As measured, Ag3BO3 (R-3c) has a = 9.878, c = 13.512 Å (diffraction). Calculations on rhombohedral silver(I) orthoborate (Ag₃BO₃) (space group R3̄c) with PBE (remark: doubtful) yield a lattice parameter c of 14.44 Å.
Calculations on monoclinic NbTaO₅ (space group P2₁/m) with PBE yield a lattice constant a of 3.957 Å, a unit-cell parameter b of 3.854 Å, a lattice parameter c of 13.06 Å, a crystallographic density Dx of 5.902 g/cm³, an average nearest-neighbour interatomic distance of 1.883 Å and a lattice angle β of the conventional cell of 90.04 deg.
With MACE-MPA-0 (machine-learned potential), we obtain for a neutral Ti vacancy (V(Ti)) (site 6 of 7) in monoclinic Ti₇HfSi₈ (space group Pm) (pure-element reservoirs, 32-atom supercell) an energy of formation of 3.15 eV.
Calculations on a neutral W interstitial in WTiMo2Te8 (space group Cm) (24-atom cell) with optB88-vdW yield a N(E) within ~0.4 eV of EF of 0.262 states/eV per atom.
Calculations on Pr2Ni2I (space group P63/mmc) with PBE yield a lattice constant a of 4.156 Å, a lattice parameter c of 17.14 Å, a crystallographic density Dx of 6.814 g/cm³, an average nearest-neighbour interatomic distance of 2.839 Å and a Ni–neighbour distance averaged over the 3 closest atoms of 2.400 Å.
With B3LYP, we obtain for the (110) surface of CaCrO4 (space group I41/amd) (7.8 Å film) (remark: doubtful) a theoretical direct band gap of 3.871 eV.
With r2SCAN, we obtain for a Si atom occupying an As lattice site (Si(As)) (site 3 of 3) in rhombohedral Ga₂In₃P₂As₃ (space group R3m) (dopant: Si, 11.1%) a lattice constant a of 4.117 Å, a lattice parameter c of 51.02 Å, an avg. dopant–NN distance (4 neighbors) of 2.463 Å and a ΔV/V (per-atom volumes) of -0.469 %.
In the lab, GeO2 (P42/mnm) shows a formation enthalpy of -580.1 kJ/mol (298.15 K). With PBE+D3(BJ), we obtain for rutile germanium oxide (remark: doubtful: it includes the strain energy of another functional's geometry) a formation enthalpy of -1.69 eV per atom.
When Rb2PdCl6 (Fm-3m) is measured, the volume is 27.69 Å³/atom (diffraction). With PBEsol, we obtain for vacancy-ordered double perovskite Rb2PdCl6 (space group Fm-3m) a volume of 26.6 Å3/atom.
Calculations on NaLi3S6 (space group Cm) with PBEsol yield a hole effective mass mh* harmonically averaged over directions of 1.463 m0.
Calculations on KTiSn2O6 (space group Amm2) with PBE yield a volume of 20.3 Å3/atom.
With PBEsol, we obtain for the (0001) surface of C40 TaSi2 (space group P6422) (10.9 Å film) a N(E) within ~0.2 eV of EF of 0.714 states/eV per atom.
With r2SCAN, we obtain for monoclinic SnSi₂N₄ (space group Pm) a theoretical energy gap of 2.60 eV.
Calculations on tetragonal Ru₂YSi₂(100) (space group I4/mmm) (t_film = 4.1 Å) with PBE yield a workfunction of 4.34 eV.
Experiment gives TaN (P-62m) a = 5.191, c = 2.906 Å (ε, hexagonal) and a density of 14.36 g/cm³ (hexagonal, theoretical density). Calculations on ε-tantalum(III) nitride (space group P6̄2m) with PBE yield a lattice constant a of 5.225 Å, a lattice parameter c of 2.920 Å, a crystallographic density Dx of 14.07 g/cm³, an average nearest-neighbour interatomic distance of 2.091 Å and a smallest interatomic separation of 2.050 Å.
Calculations on monoclinic ZnMgO₂(010) (space group Cm) (t_film = 4.9 Å) with LDA yield an IP of 5.68 eV.